Within HISS, orthorhombic TiW₂MoSi₈ (space group Cmmm) is found to have an atomic volume of 13.3 Å³/atom.
Ta3Mn3Ir3Al2Tl (space group Imm2) (-1.5% biaxial strain in the (001) plane) was studied in HSE06, where its atomic volume equals 14.4 Å³/atom.
Within SCAN+rVV10, tetragonal Nb₄CuGa (space group I422) is found to have an atomic volume of 16.3 Å³/atom.
Within PBEsol, tetragonal Li₂CdSiSe₄ (space group I4̄) is found to have an atomic volume of 23.8 Å³/atom.
Within PET-OMat-S (machine-learned potential), monoclinic Ge₄Si₃C (space group Pm) ((100) in-plane biaxial strain of -2.4%) is found to have an atomic volume of 18.4 Å³/atom.
rhombohedral SrAl₂P₂ (space group R3̄m) was studied in OFR2, where its atomic volume equals 22.5 Å³/atom.
Within SevenNet-0 (machine-learned potential), triclinic Al₃Ga₅Si₄O₂₀ (space group P1) is found to have an atomic volume of 11.8 Å³/atom.
Within PBEsol, orthorhombic Pd₄Ga (space group Cmmm) is found to have an atomic volume of 15.5 Å³/atom.
KAg2PTe4 (space group I-42m) was studied in r2SCAN, where its atomic volume equals 32.5 Å³/atom.
trigonal CNb₂ (space group P3̄m1) was studied in PBEsol, where its atomic volume equals 13.8 Å³/atom.
orthorhombic NiAl₂ (space group Cmcm) was studied in PET-OMat-S (machine-learned potential), where its atomic volume equals 13.3 Å³/atom.
Within PBEsol, hexagonal NaIrTe₂ (space group P6₃/mmc) ((0001) in-plane biaxial strain of +1.5%) is found to have an atomic volume of 26.1 Å³/atom.
Within r2SCAN, IrO2 (space group P42/mnm) (+1.5% uniaxial strain along [001]) is found to have an atomic volume of 10.7 Å³/atom. Experimentally, unstrained IrO2 (P42/mnm) has a volume of 10.68 Å³/atom (diffraction).
Within r2SCAN, tetragonal MgZn₂O₃ (space group I4/mmm) ((001) in-plane biaxial strain of -1.6%) is found to have an atomic volume of 9.5 Å³/atom.
Within PET-OMAD-S (machine-learned potential), CuTi2SbP2 (space group Pmm2) is found to have an atomic volume of 15.7 Å³/atom.
tetragonal Nb₂W (space group I4/mmm) was studied in rMS-RPBEl, where its atomic volume equals 17.1 Å³/atom.
monoclinic Na₂Cd₂SSe₂ (space group C2/m) was studied in PBEsol, where its atomic volume equals 26.2 Å³/atom.
Ba2Lu2O5 (space group P4/mmm) was studied in PBEsol+D3(BJ), where its atomic volume equals 16.6 Å³/atom.
Within PET-OMat-S (machine-learned potential), tetragonal lithium metaniobate (space group P4mm) is found to have an atomic volume of 13.3 Å³/atom. Experiment gives LiNbO3 (R3c) a volume of 10.63 Å³/atom (293 K, diffraction).
Within HSE06, rhombohedral Rb₂KAu₃Bi₂ (space group R3̄m) (P = 1 GPa) is found to have an atomic volume of 32.9 Å³/atom.
Within HSE06, tetragonal Y₂IrAuC (space group P4/mmm) is found to have an atomic volume of 19.2 Å³/atom.
Within LDA, L12 MnPt3 (space group Pm-3m) is found to have an atomic volume of 14.1 Å³/atom. Experiment gives it a volume of 14.83 Å³/atom (diffraction).
hexagonal Ti₂CuC (space group P6₃/mmc) was studied in SevenNet-l3i5 (machine-learned potential), where its atomic volume equals 13.0 Å³/atom.
Within AM05, monoclinic Pd₂Te₂SeS (space group Pm) is found to have an atomic volume of 20.7 Å³/atom.
tetragonal Sc₃Pt₂Mg (space group P4/mmm) was studied in LDA, where its atomic volume equals 18.2 Å³/atom.
Within r2SCAN, tetragonal Na₂CdSnS₄ (space group I4̄) is found to have an atomic volume of 26.7 Å³/atom.
tetragonal magnesium germanium diarsenide (space group I4̄2d) was studied in PBEsol, where its atomic volume equals 24.6 Å³/atom.
cubic Sc₂IrCu (space group Fm3̄m) ((110) in-plane biaxial strain of +0.8%) was studied in PBEsol, where its atomic volume equals 16.5 Å³/atom.
SrPtCu4 (space group P-6m2) was studied in SCAN, where its atomic volume equals 15.9 Å³/atom.
cubic Co₃Si (space group Pm3̄m) was studied in PBEsol, where its atomic volume equals 10.1 Å³/atom.
RbKO2 (space group C2/c) (+1.5% uniaxial strain along [001]) was studied in HSE06, where its atomic volume equals 20.9 Å³/atom.
Within AM05, tetragonal SrPd₂SnP (space group I4mm) is found to have an atomic volume of 20.1 Å³/atom.